Computed values

With r²SCAN, we obtain for In2 Ta1 Ti3 in P4/mmm (at a pressure of 2.5 GPa) a mean density of states in a window of roughly ±0.2 eV centred on E_F of 0.617 states/eV per atom. Calculations on Nb1 W1 in Fd-3m (ε_[001] = -2%, uniaxial) with r²SCAN yield a mean density of states in a window of roughly ±0.2 eV centred on E_F of 0.623 states/eV per atom, a mean Fermi velocity ⟨v_F⟩ of 7.484 10⁵ m/s, a strain energy of 6.458 meV atom⁻¹ and a uniaxial stress σ (positive in tension) of -6.239 GPa. Calculations on Ag2 Cu3 Ni1 in P-3m1 (ε_[0001] = -1%, uniaxial) with PBEsol yield a mean density of states in a window of roughly ±0.2 eV centred on E_F of 0.470 states/eV per atom, a strain energy of 0.638 meV atom⁻¹ and a uniaxial stress σ (positive in tension) of -1.906 GPa. Calculations on Zr2AgSi in P4/mmm with LDA yield a mean density of states in a window of roughly ±0.2 eV centred on E_F of 0.705 states/eV per atom and a mean Fermi velocity ⟨v_F⟩ of 4.073 10⁵ m/s. With PBEsol, we obtain for C1 Ge2 in Imm2 a mean density of states in a window of roughly ±0.2 eV centred on E_F of 0.090 states/eV per atom. With PBEsol, we obtain for HfMo2VC4 in I4/mmm a mean density of states in a window of roughly ±0.2 eV centred on E_F of 0.516 states/eV per atom, a shear modulus (VRH average) of 192.3 GPa, a VRH Young's modulus of 480.3 GPa, an elastic stiffness coefficient c11 of 666.4 GPa, an elastic stiffness coefficient c12 of 136.8 GPa and an elastic stiffness coefficient c13 of 140.0 GPa. With PBEsol, we obtain for Al3 As2 Ga1 N2 in P3m1 a mean density of states in a window of roughly ±0.2 eV centred on E_F of 0.135 states/eV per atom. Calculations on Al1 As1 B1 N1 in Pmm2 with HISS+SOC yield a mean density of states in a window of roughly ±0.2 eV centred on E_F of 0.155 states/eV per atom and a mean Fermi velocity ⟨v_F⟩ of 9.822 10⁵ m/s. Calculations on ordered Nb3Mo0.5W1.5 in Amm2 with PBEsol yield a mean density of states in a window of roughly ±0.2 eV centred on E_F of 0.776 states/eV per atom. With mBEEF, we obtain for Al4 La1 Ti5 in P4/mmm a mean density of states in a window of roughly ±0.2 eV centred on E_F of 1.015 states/eV per atom. Calculations on La2AsBi in R-3m with optB86b-vdW yield a mean density of states in a window of roughly ±0.2 eV centred on E_F of 0.170 states/eV per atom and a mean Fermi velocity ⟨v_F⟩ of 4.488 10⁵ m/s. Calculations on Ir1 Sn1 Te4 in C2/m (+4.5% [001] uniaxial strain, lateral dimensions fixed) with LDA yield a mean density of states in a window of roughly ±0.2 eV centred on E_F of 0.462 states/eV per atom, a strain energy of 20.15 meV atom⁻¹ and a uniaxial stress σ (positive in tension) of 4.964 GPa. With SCAN+rVV10, we obtain for Ti2AlN MAX phase a mean density of states in a window of roughly ±0.2 eV centred on E_F of 0.432 states/eV per atom. Experimentally, FePt (P4/mmm) has an ordered moment of 2.8 μB (for Fe, by neutron diffraction, on a bulk sample). Calculations on L10 FePt in P4/mmm (at a pressure of 6 GPa) with WC yield a mean density of states in a window of roughly ±0.2 eV centred on E_F of 0.656 states/eV per atom, a mean Fermi velocity ⟨v_F⟩ of 5.058 10⁵ m/s, an electron spin polarization in an energy window around E_F of -36.16 % and a highest spin moment of any atom of 2.895 Bohr magnetons. Calculations on Al4 Co3 Ru1 in P4/mmm with vdW-DF-cx yield a mean density of states in a window of roughly ±0.2 eV centred on E_F of 0.400 states/eV per atom. With revTPSS, we obtain for ordered Zr0.5Hf1.5Ta in P4/mmm a mean density of states in a window of roughly ±0.2 eV centred on E_F of 1.714 states/eV per atom.